Simulation summary

monoclinic Ge1 Si5 Ti3 (C2, no. 5), -0.75% axial strain in the [100] direction
functional: r2SCAN meta-GGA
mean density of states in a window of roughly ±0.2 eV centred on EF: 0.388 states/eV per atom
strain energy Es: 0.777 meV per atom
axial stress under uniaxial loading (tensile positive): -2.367 GPa

hexagonal Mn2 Sn1 (P-62m, no. 189), non-spin-polarized
functional: r2SCAN meta-GGA
mean density of states in a window of roughly ±0.2 eV centred on EF: 1.499 states/eV per atom

tetragonal Mo1 Pt3 (I4/mmm, no. 139)
functional: MS-B86bl
mean density of states in a window of roughly ±0.2 eV centred on EF: 0.752 states/eV per atom
mean magnitude of the group velocity on the Fermi surface: 4.361 10⁵ m/s

orthorhombic B2 Ni4 Pd1 Pt1 (Amm2, no. 38), (001) plane strained biaxially by +1.6%, remaining dimensions unchanged
functional: OFR2
mean density of states in a window of roughly ±0.2 eV centred on EF: 0.680 states/eV per atom

NaVCoP2 (I-4m2)
functional: DFT (PBEsol)
mean density of states in a window of roughly ±0.2 eV centred on EF: 0.701 states/eV per atom
electron spin polarization in an energy window around EF: -19.02 %
maximum site-projected spin moment: 0.659 Bohr magnetons
MCA energy (positive for easy-axis anisotropy): -0.011 meV per atom
magnetocrystalline anisotropy energy density (positive for an easy axis): -0.117 MJ/m³
orbital magnetic moment μL of the most magnetic species: 0.005 Bohr magnetons

orthorhombic Al1 Ga2 N2 Sb1 (Imm2, no. 44)
functional: DFT (PBEsol)
mean density of states in a window of roughly ±0.2 eV centred on EF: 0.217 states/eV per atom

TiTa5Ge3 (R3), +1.6% biaxial strain in the (0001) plane, other dimensions held
functional: r²SCAN+SOC
mean density of states in a window of roughly ±0.2 eV centred on EF: 0.434 states/eV per atom

tetragonal Al2 As1 In2 P5 (I-4m2, no. 119)
functional: r²SCAN+SOC
mean density of states in a window of roughly ±0.2 eV centred on EF: 0.089 states/eV per atom

hexagonal Pd1 Sr3 (P6_322, no. 182)
functional: TM
remark: doubtful: the average over energy may be far from the value at the Fermi level itself, and can even change the other way
mean density of states in a window of roughly ±0.2 eV centred on EF: 0.619 states/eV per atom

Zr3Ni4 (I4/mmm)
functional: r²SCAN+rVV10
mean density of states in a window of roughly ±0.2 eV centred on EF: 0.821 states/eV per atom

orthorhombic Hf1 Rh3 Zr2 (Immm, no. 71)
functional: DFT (PBEsol)
mean density of states in a window of roughly ±0.2 eV centred on EF: 0.475 states/eV per atom

tetragonal Fe1 Mg1 Sc2 (P4/mmm, no. 123)
functional: DFT-LDA
mean density of states in a window of roughly ±0.2 eV centred on EF: 0.504 states/eV per atom

tetragonal Co4 Mn1 Ni4 (I4/mmm, no. 139)
functional: r2SCAN meta-GGA
mean density of states in a window of roughly ±0.2 eV centred on EF: 0.914 states/eV per atom
electron spin polarization in an energy window around EF: -68.35 %
VRH shear modulus G: 91.06 GPa
modulus of elasticity (Hill average): 237.1 GPa
stiffness matrix element C11: 350.7 GPa
stiffness matrix element C12: 71.52 GPa

orthorhombic Co1 Ni1 (Pmma, no. 51)
functional: r2SCAN meta-GGA
mean density of states in a window of roughly ±0.2 eV centred on EF: 0.627 states/eV per atom
mean magnitude of the group velocity on the Fermi surface: 3.965 10⁵ m/s
electron spin polarization in an energy window around EF: -58.35 %
maximum site-projected spin moment: 2.025 Bohr magnetons
orbital magnetic moment μL of the most magnetic species: 0.076 Bohr magnetons
experiment: Co1 Ni1 (alloy, Fm-3m): ordered moment = 1.8 μB (for Co, neutron diffuse scattering)

tetragonal Cr3 Ni2 (P4/mmm, no. 123)
functional: r2SCAN meta-GGA
remark: doubtful
mean density of states in a window of roughly ±0.2 eV centred on EF: 0.924 states/eV per atom
electron spin polarization in an energy window around EF: 81.80 %
VRH shear modulus G: 90.88 GPa
modulus of elasticity (Hill average): 228.5 GPa
stiffness matrix element C11: 238.0 GPa
stiffness matrix element C12: 122.2 GPa

tetragonal Ir1 La1 Pd1 Sb2 (P4/nmm, no. 129)
functional: DFT (PBEsol)
mean density of states in a window of roughly ±0.2 eV centred on EF: 0.406 states/eV per atom